Computed values

Zr3Be5Zn in P-62m, no. 189 by DFT (PBEsol) => V/N 13.9 A^3/atom
Ca2VTcO6 in P2_1/c, no. 14 by r²SCAN+U => V/N 11.2 A^3/atom
RbY(CO3)2 in R-3m, no. 166 by DFT (r2SCAN) => V/N 14.7 A^3/atom
Rb3Ru2Br9 in R3m, no. 160 by DFT (r2SCAN) => V/N 31.2 A^3/atom
Sr3VN3 in Cmcm, no. 63 by r²SCAN+rVV10 => V/N 18.5 A^3/atom
KBaPtAs in Pnma, no. 62 by DFT (r2SCAN) => V/N 27.4 A^3/atom
Sr3Mn4Rh2As6 in I4/mmm by DFT (r2SCAN) => V/N 21.2 A^3/atom
BaMn2Ni2As3 in P-4m2 by DFT (r2SCAN) => V/N 19.2 A^3/atom
C15 HfV2 in Fd-3m, no. 227 by DFT (r2SCAN) => V/N 16.6 A^3/atom [measured: volume 16.97 Å³/atom (diffraction)]
Mn2Ni5Pd in I4/mmm, no. 139 by r²SCAN+rVV10 => V/N 11.7 A^3/atom
MnTiO4 in I4_1/a, no. 88 by DFT (r2SCAN) => V/N 9.8 A^3/atom
Np3Ni20B6 in Fm-3m by DFT (r2SCAN) => V/N 10.7 A^3/atom
SrRhSi in P2_13, no. 198 by DFT (r2SCAN) => V/N 22.6 A^3/atom
Ca3Fe2Ge3O12 garnet by r²SCAN+U => V/N 11.7 A^3/atom [measured: volume 11.69 Å³/atom (300 K, diffraction)]
Li7N2F in R-3m, no. 166 by DFT (PBE) => V/N 10.5 A^3/atom
CsMn2Be2As3 in R-3m, no. 166 by r²SCAN+rVV10 => V/N 21.1 A^3/atom